DFT results

Experimentally, unstrained CsI (Pm-3m) has a band gap of 6.2 eV. With HSE06@PBE, we obtain for caesium iodide [#225] (+1% biaxial strain in the (111) plane) a calculated band gap of 4.91 eV.
With PET-OMat-S (machine-learned potential), we obtain for Al₂SbAs [#115] a bulk modulus of 57 GPa.